Simulation summary

Ca3Fe3O14SbSi2 (P321) / r2SCAN meta-GGA (remark: not the ground state) / maximum local spin moment: 3.912 μB
Fe2Te (P-3m1), two-dimensional crystal, number of layers: 1 / HSE12s / maximum local spin moment: 3.255 μB
Co2CuF8Sr (Cmmm) / DFT (PBEsol) / maximum local spin moment: 2.728 μB
CrF6MgRb(11-20) (P312), 7.8 Å thin film / HSE06 hybrid DFT / maximum local spin moment: 2.584 μB
2H-cuprous aluminate (P6_3/mmc), Ta replacing Cu, x_Ta = 25% / DFT (PBEsol) (remark: doubtful: differences from other cells or methods may come from unequal k-meshes, smearings or other settings) / maximum local spin moment: 0.149 μB
TaNi14Zn (P4/mmm) / HSE06 hybrid DFT / maximum local spin moment: 1.221 μB
YMnAu4 (P4/mmm), (110) surface, 5.0 Å film / DFT (PBEsol) / maximum local spin moment: 4.157 μB
BaCoO8Te2(100) (C2/m), 12.7 Å thin film / r2SCAN+rVV10 / maximum local spin moment: 2.598 μB
Cu2Na3O6Sb (C2/m) / LDA+U (remark: not the ground state) / maximum local spin moment: 0.010 μB
scheelite-type SrMoO4 (I41/a), H substituting for O, 6.25% H / HISS (remark: doubtful: differences from other cells or methods may come from unequal k-meshes, smearings or other settings) / maximum local spin moment: 0.486 μB
InMnScSe3 (Cmcm) / HSE06 hybrid DFT (remark: not the ground state) / maximum local spin moment: 4.315 μB
Li2NiO3 (C2/m), (010) surface, 4.2 Å film / EV93 / maximum local spin moment: 0.955 μB
La2NiTiO6 (P21/c) / r2SCAN meta-GGA / maximum local spin moment: 1.663 μB [measured: ordered moment 2.05 μB (for Ni, 1.5 K, neutron powder diffraction)]
CuF4Pb (C2/m) / DFT (PBEsol) / maximum local spin moment: 0.684 μB
La2O9SiTi2 (C2/m), In replacing Ti (site 1 of 2), 1 of 4 replaced / AM05 / maximum local spin moment: 0.175 μB
Au3Mn, (0001)-cut slab, roughly 9 Å in thickness, outermost Au sites occupied by Cu / r2SCAN meta-GGA / maximum local spin moment: 4.498 μB
SrCaCu2F8 (I-4) / DFT (PBEsol) / maximum local spin moment: 0.715 μB
Rb2ReBr6 (Fm-3m), (110) surface, 11.1 Å film / optPBE-vdW (remark: not the ground state) / maximum local spin moment: 2.345 μB
clinopyroxene CoGe2O6Sr(001), 10.5 Å thin film / HSE12 (remark: doubtful: the result may have an error that comes from the set-up or the analysis) / maximum local spin moment: 2.724 μB
ClGdH2O2 (P2_1/m) / LDA+U / maximum local spin moment: 6.865 μB
ClPrTe (P4/nmm) / r2SCAN meta-GGA / maximum local spin moment: 1.920 μB
BaGd2O4 (Fd-3m) / r2SCAN meta-GGA / maximum local spin moment: 6.922 μB
Sc2MnNiO6 (P21/c), (010) surface, 10.7 Å film / HISS (remark: not the ground state) / maximum local spin moment: 2.793 μB
BaHfO6Ti2 (Pmn2_1) / r2SCAN+D3(BJ)-ATM / maximum local spin moment: 0.720 μB